Computed values

TaNb3Pt2Si4 [Cm] | GAM (remark: doubtful: it includes the strain energy of another functional's geometry) | formation energy -1.0 eV per atom
Nb4P5 [I4/m], +1% biaxial strain in the (001) plane, other dimensions held | r2SCAN | mean distance to the nearest neighbour 2.501 Å | shortest distance from Nb to its first shell of neighbours 2.499 Å | longest distance from Nb to its first shell of neighbours 2.650 Å
SiGeO4 [I-4], +5.4% shear strain between [100] and [001] | SevenNet-l3i5 (machine-learned potential) | energy relative to the unstrained cell 3.596 meV/atom | shear stress 1.346 GPa
La2NiSnO6 [P4/mmm], at 3 GPa | r2SCAN | largest spin moment on one atom 1.671 μB
BaTiRuO6 [P312] | optPBE-vdW | magnetic moment 0.2 μB per atom
silver metaphosphate [R-3] | PET-OMat-S (machine-learned potential) | bulk modulus 120 GPa
ordered In0.75Ga0.25Se [P3m1] | PBE0@PBE | calculated band gap 1.7 eV
Ba2HgAsBi [Cmc21] | MACE-MPA-0 (machine-learned potential) (remark: without LO-TO splitting) | highest zone-center phonon 139 cm⁻¹
Mg2Sn2P3As [C2] | LDA | volume 25 Å³ per atom
Cu4MnTe4 [I-42m] | SevenNet-0 (machine-learned potential) | formation energy -0.1 eV per atom
Cu2HgSnSeS2Te [Cm] | r2SCAN | volume 24 Å³ per atom
La2Ir2Ag [Cmmm] | PBEsol | density 11.04 g/cm³ | mean distance to the nearest neighbour 2.795 Å | lattice constant a 4.058 Å | lattice constant b 14.44 Å | lattice constant c 3.955 Å | mean distance from the Ir site to its 9 nearest neighbours 2.914 Å
Sc4SnPTe2 [P2/m] | r²SCAN-L | density of states within about 0.2 eV of the Fermi level 0.406 states/eV per atom
SrPbSn2O6 [P4/nbm] | PBEsol | electron effective mass 0.51 electron masses
fcc rhodium | AM05 | volume 13 Å³ per atom; vs measured: volume = 13.75 Å³/atom (diffraction)
Pd6BBi2 [Fm-3m] | LAK | volume 18 Å³ per atom